## Ac2NiCoO6 [R-3]
r2SCAN+U results
other spins edge below the valence band top: 0.38 eV
other spins edge above the conduction band bottom: 1.45 eV

## TiCoPd [C2/m]
r2SCAN meta-GGA results
remark: metallic, and in good metals electrons carry most of the heat
bulk over shear modulus: 2.67
longitudinal sound speed: 5.47 km/s
transverse sound speed: 2.73 km/s
mean sound speed: 3.06 km/s
Debye temperature: 379 K
minimum lattice thermal conductivity: 1.1 W/(m K)

## Na3Tl3HgBr8 [R-3m]
r2SCAN+rVV10 shifted to the HSE06 gap results
refractive index at 589 nm (across c): 2.01
refractive index at 589 nm (along c): 2.09

## ameghinite (NaB3O3(OH)4)
r2SCAN meta-GGA results
bulk over shear modulus: 2.04
longitudinal sound speed: 5.36 km/s
transverse sound speed: 2.92 km/s
mean sound speed: 3.26 km/s
Debye temperature: 464 K
minimum lattice thermal conductivity: 1.4 W/(m K)

## GaVO3 [P21/m]
r2SCAN+U results
shear modulus: 60.0 GPa
Young's modulus: 153 GPa
Poisson ratio: 0.27
density: 4.93 g/cm³
hydrostatic bulk modulus: 97.6 GPa
universal anisotropy index: 2.7

## Na3CoCr3O8 [R-3m]
HSE06 hybrid DFT results
theoretical least direct gap: 2.12 eV

## Cu2Au6Al [C2/m]
r2SCAN meta-GGA results
theoretical band gap: 0.00 eV

## Tl2ReF6 [P-3m1]
r2SCAN meta-GGA results
field gradient Vzz (Tl): -0.039 ×10²¹ V/m²
field gradient's asymmetry (Tl): 0.22
field gradient Vzz (Re): 6.03 ×10²¹ V/m²
field gradient's asymmetry (Re): 0.00
quadrupole coupling size (Re): 283 MHz
highest NQR line (Re): 84.9 MHz

## Cs2SeS2 [Cmc21]
r2SCAN+rVV10 results
electron mass (along a): 0.34 m_e
electron mass (along c): 0.58 m_e
electron mass (along b): 4.1 m_e

## K2MnI2Br4 [C2/m]
HSE06 hybrid DFT results
theoretical band gap: 0.00 eV

## FeOF [P21/c]
r2SCAN+U results
elastic constant (C44): 56.9 GPa
elastic constant (C55): 41.1 GPa
elastic constant (C66): 66.0 GPa
elastic constant (C15): 8.9 GPa
elastic constant (C25): 20.5 GPa
elastic constant (C35): 34.4 GPa

## Zr4NbAl3 [P4/mmm]
r2SCAN meta-GGA results
states at the Fermi level: 0.39 per eV per atom

## BaO [P63/mmc]
r2SCAN+rVV10 results
quadrupole coupling size (O): 0.222 MHz
highest NQR line (O): 0.067 MHz

## La2PSe [Pmmn]
r2SCAN+rVV10 results
plasma frequency: 3.85 eV
rms Fermi velocity: 6.60 ×10⁵ m/s
resistivity times mean free path: 22.7 ×10⁻¹⁶ Ω m²
lowest plasma frequency: 3.11 eV
highest plasma frequency: 4.41 eV
resistivity times mean free path along best axis: 18.1 ×10⁻¹⁶ Ω m²

## TaV8W3 [P3m1]
r2SCAN meta-GGA results
field gradient Vzz (Ta): 4.03 ×10²¹ V/m²
field gradient's asymmetry (Ta): 0.00
quadrupole coupling size (Ta): 309 MHz
highest NQR line (Ta): 66.2 MHz

## Fr2S2O7 [P-1]
r2SCAN meta-GGA results
formation energy: -1.78 eV/atom

## La2RhCu3Sb4 [P-4m2]
r2SCAN meta-GGA results
states at Fermi level with spin-orbit coupling: 0.49 per eV per atom

## Sc4SnAsSe2 [P2/m]
r2SCAN meta-GGA results
formation energy: -1.48 eV/atom

## Mg2Au4InSn [R-3m]
r2SCAN meta-GGA results
colour CIELAB (L*): 92
colour CIELAB (a*): 0.00
colour CIELAB (b*): -1
colour CIELAB (C*): 1

## Heusler LuNi2Sn
r2SCAN meta-GGA results
unscreened plasma energy of free electrons: 4.06 eV
lowest plasmon: 14.86 eV
plasmonic quality −ε1/ε2 at 633 nm: 0.34
sunlight absorbed by an opaque piece: 46 %
daylight through a 10 nm film: 35 %
mean interband ε2 from 800 to 2500 nm: 28

## rutile-type CoF2
r2SCAN+U results
volume: 11.7 Å³/atom
expt.: volume = 11.69 Å³/atom (diffraction)

## K3NaZr2Te6 [C2/m]
r2SCAN+rVV10 results
electron mass (at 2° from a): 1.1 m_e
electron mass (along b): 1.8 m_e
electron mass (at 2° from the normal to the ab plane): 2.8 m_e

## CaPd2Zn10 [Fmmm]
r2SCAN meta-GGA results
nearest neighbours (Zn–Zn): 2.57 Å
nearest neighbours (Pd–Zn): 2.58 Å
nearest neighbours (Ca–Zn): 3.07 Å

## RbH2ICl8 [P-1]
r2SCAN shifted to the HSE06 gap + spin-orbit coupling results
refractive index at 589 nm (at 29° from a): 2.18
refractive index at 589 nm (at 26° from c): 2.19
refractive index at 589 nm (at 51° from b): 2.24

## Ca2US4 [Pbam]
r2SCAN shifted to the HSE06 gap results
theoretical onset above band gap: 0.27 eV
onset of direct absorption at 10 per μm: 3.37 eV
direct absorption at 589 nm: 0.00 per μm
efficiency of an ideal solar cell 0.5 μm thick by direct absorption: 8.1 %

## La2Co2Zn3 [C2/m]
r2SCAN meta-GGA results
shear modulus: 25.5 GPa
Young's modulus: 67.8 GPa
Poisson ratio: 0.33
density: 7.33 g/cm³
hydrostatic bulk modulus: 64.9 GPa
universal anisotropy index: 1.2

## RbGdSe2 [R-3m]
r2SCAN+rVV10 results
electrons per atom (filled shells, Rb 4p): 6.0
band centre from the valence band top (filled shells, Rb 4p): -10.41 eV
electrons per atom (filled shells, Gd 5d): 1.8
electrons per atom (filled shells, Gd 4f): 7.1
band centre from the valence band top (filled shells, Gd 4f): -4.30 eV
electrons per atom (filled shells, Se 4p): 4.9

## La2Br5Cl [Pm]
r2SCAN+rVV10 results
mean Bader basin volume (La): 20.5 Å³
mean Bader basin volume (Br): 33.0 Å³
mean Bader basin volume (Cl): 27.8 Å³

## Tl2PbCr2O8 [R-3m]
r2SCAN meta-GGA results
bulk modulus: 40 GPa

## Ni4Ga3Al [R3]
r2SCAN meta-GGA results
mean interband ε2 from 800 to 2500 nm: 39

## Y2Pt5Cu5 [Pmmm]
r2SCAN meta-GGA results
states at the Fermi level: 0.32 per eV per atom

## Tl2TiS4 [Pbca]
r2SCAN+rVV10 results
mean electron effective mass: 3.10 m_e